Computed values

| formula | symmetry | case | method | result | experiment |
|---|---|---|---|---|---|
| Ge5Si6 | C2/c | at 6 GPa | PBEsol | unit cell dimension a 8.762 Å; lattice constant b 7.334 Å; cell length c 11.33 Å; ρ 4.865 g/cm^3; average distance from each atom to its closest neighbor 2.445 Å | - |
| LiNbO<sub>3</sub> | Pna2<sub>1</sub> | -1.2% (001) biaxial strain | PBEsol | unit cell dimension a 5.316 Å; lattice constant b 5.077 Å; cell length c 7.656 Å; ρ 4.752 g/cm^3; average distance from each atom to its closest neighbor 1.906 Å; shortest center-to-vertex distance in the Li coordination polyhedron 1.968 Å | unstrained LiNbO3 (trigonal 3m, R3c): density 4.64 g/cm³ (single crystal) |
| ordered GeS<sub>0.5</sub>Se<sub>0.5</sub> | R-3m | - | PBEsol | unit cell dimension a 3.856 Å; cell length c 18.86 Å; ρ 5.258 g/cm^3; average distance from each atom to its closest neighbor 2.705 Å; shortest center-to-vertex distance in the Se coordination polyhedron 2.766 Å; longest Se bond length in the first coordination shell 2.766 Å | - |
| YRe<sub>2</sub>SiC | Cmcm | - | PBE | unit cell dimension a 3.946 Å; lattice constant b 10.90 Å; cell length c 7.280 Å; ρ 10.64 g/cm^3; average distance from each atom to its closest neighbor 2.206 Å; shortest center-to-vertex distance in the Y coordination polyhedron 2.724 Å | - |
| GeSi5C6 | P3m1 | at 6 GPa | PBE | unit cell dimension a 3.093 Å; cell length c 15.18 Å; ρ 3.765 g/cm^3; average distance from each atom to its closest neighbor 1.885 Å; shortest center-to-vertex distance in the Ge coordination polyhedron 1.920 Å; longest Ge bond length in the first coordination shell 1.982 Å | - |
| ordered Hf<sub>0.75</sub>Zr<sub>0.25</sub> | Pmm2 | -2.4% (010) biaxial strain | PBEsol | unit cell dimension a 3.093 Å; lattice constant b 5.119 Å; cell length c 5.350 Å; ρ 12.28 g/cm^3; average distance from each atom to its closest neighbor 3.084 Å; shortest center-to-vertex distance in the Hf coordination polyhedron 3.079 Å | - |
| TiV<sub>3</sub>Co<sub>4</sub>Si<sub>4</sub> | Pm | - | PBEsol | unit cell dimension a 5.929 Å; lattice constant b 3.557 Å; cell length c 6.773 Å; ρ 6.379 g/cm^3; average distance from each atom to its closest neighbor 2.322 Å; β angle of the conventional unit cell 90.37 deg | - |
| AuCuSn<sub>2</sub> | P-3m1 | +2% (0001) biaxial strain | PBEsol | unit cell dimension a 4.315 Å; cell length c 15.59 Å; ρ 9.865 g/cm^3; average distance from each atom to its closest neighbor 2.665 Å; shortest center-to-vertex distance in the Au coordination polyhedron 2.579 Å; longest Au bond length in the first coordination shell 2.861 Å | - |
| In<sub>2</sub>Al<sub>5</sub>As<sub>5</sub>Sb<sub>2</sub> | R3m | -1% (0001) biaxial strain | PBE | unit cell dimension a 4.204 Å; cell length c 73.10 Å; ρ 4.375 g/cm^3; average distance from each atom to its closest neighbor 2.521 Å; shortest center-to-vertex distance in the Sb coordination polyhedron 2.626 Å; longest Sb bond length in the first coordination shell 2.842 Å | - |
| MgCdZn2O4 | Amm2 | - | PBE | unit cell dimension a 3.355 Å; lattice constant b 7.994 Å; cell length c 8.369 Å; ρ 4.905 g/cm^3; average distance from each atom to its closest neighbor 2.015 Å | - |
| Tl<sub>2</sub>VCS | P-6m2 | - | PBEsol | unit cell dimension a 3.466 Å; cell length c 9.315 Å; ρ 8.634 g/cm^3; average distance from each atom to its closest neighbor 2.451 Å | - |
| In<sub>8</sub>N<sub>5</sub>P<sub>3</sub> | P3m1 | - | PBE | unit cell dimension a 3.796 Å; cell length c 24.93 Å; ρ 5.773 g/cm^3; average distance from each atom to its closest neighbor 2.283 Å; shortest center-to-vertex distance in the In coordination polyhedron 2.173 Å; longest In bond length in the first coordination shell 2.540 Å | - |
| La2Co12P7 | P-6 | - | PBE | unit cell dimension a 9.132 Å; cell length c 3.647 Å | - |
| ordered TiGe<sub>0.5</sub>Si<sub>1.5</sub> | C222 | - | PBE | unit cell dimension a 4.869 Å; lattice constant b 8.370 Å; cell length c 8.634 Å; ρ 4.769 g/cm^3; average distance from each atom to its closest neighbor 2.549 Å | - |
| PbSn<sub>4</sub>SeTe<sub>4</sub> | I4mm | - | PBE | unit cell dimension a 4.518 Å; cell length c 32.08 Å; ρ 6.449 g/cm^3; average distance from each atom to its closest neighbor 3.041 Å | - |
| GdLa<sub>2</sub>Cd<sub>2</sub>As<sub>6</sub> | C2/m | - | PBE+U | unit cell dimension a 21.80 Å; lattice constant b 4.095 Å; cell length c 12.29 Å; β angle of the conventional unit cell 100.8 deg | - |
| sinoite (Si<sub>2</sub>N<sub>2</sub>O) | - | under 10 GPa | PBEsol | unit cell dimension a 8.699 Å; lattice constant b 5.290 Å; cell length c 4.741 Å; ρ 3.050 g/cm^3; average distance from each atom to its closest neighbor 1.658 Å; shortest center-to-vertex distance in the O coordination polyhedron 1.625 Å | Si2N2O (Cmc21): a = 8.872, b = 5.492, c = 4.849 Å (diffraction, on the paper's own axes); Si2N2O (sinoite, Cmc21) at ambient pressure: density 2.84 g/cm³ (calculated from X-ray cell) |
| AlIn<sub>3</sub>Sb<sub>2</sub>As<sub>2</sub> | Cmm2 | under 3 GPa | PBEsol | unit cell dimension a 8.593 Å; lattice constant b 8.646 Å; cell length c 6.099 Å; ρ 5.606 g/cm^3; average distance from each atom to its closest neighbor 2.559 Å; mean bond length between the As site and its 4 nearest neighbours 2.580 Å | - |
| SrGd<sub>2</sub>Ta<sub>2</sub>O<sub>9</sub> | Cmc2<sub>1</sub> | - | PBE+U | unit cell dimension a 25.22 Å; lattice constant b 5.555 Å; cell length c 5.638 Å | - |
| ordered RuGe<sub>0.5</sub>Si<sub>0.5</sub> | P2<sub>1</sub> | under 4.5 GPa | PBEsol | unit cell dimension a 4.724 Å; lattice constant b 4.731 Å; cell length c 4.738 Å; ρ 9.499 g/cm^3; average distance from each atom to its closest neighbor 2.404 Å; shortest center-to-vertex distance in the Si coordination polyhedron 2.387 Å | - |
| NbW<sub>3</sub>CN<sub>3</sub> | Cm | - | PBE | unit cell dimension a 5.725 Å; lattice constant b 5.822 Å; cell length c 5.799 Å; ρ 13.79 g/cm^3; average distance from each atom to its closest neighbor 2.193 Å; β angle of the conventional unit cell 119.5 deg | - |
| NiPdSi<sub>2</sub> | P2<sub>1</sub> | +3% (100) biaxial strain | r²SCAN | unit cell dimension a 4.309 Å; lattice constant b 5.028 Å; cell length c 4.804 Å; ρ 7.069 g/cm^3; average distance from each atom to its closest neighbor 2.350 Å; shortest center-to-vertex distance in the Pd coordination polyhedron 2.391 Å | - |
| ordered MnS<sub>0.5</sub>Se<sub>0.5</sub> | P-6m2 | under 10 GPa | PBEsol | unit cell dimension a 3.249 Å; cell length c 5.740 Å; ρ 6.991 g/cm^3; average distance from each atom to its closest neighbor 2.324 Å; shortest center-to-vertex distance in the Mn coordination polyhedron 2.284 Å; longest Mn bond length in the first coordination shell 2.605 Å | - |
| GeSi<sub>6</sub>C | Pm | +1.6% uniaxial strain parallel to [010] | PBEsol | unit cell dimension a 6.043 Å; lattice constant b 3.682 Å; cell length c 6.351 Å; ρ 2.975 g/cm^3; average distance from each atom to its closest neighbor 2.150 Å; shortest center-to-vertex distance in the C coordination polyhedron 1.932 Å | - |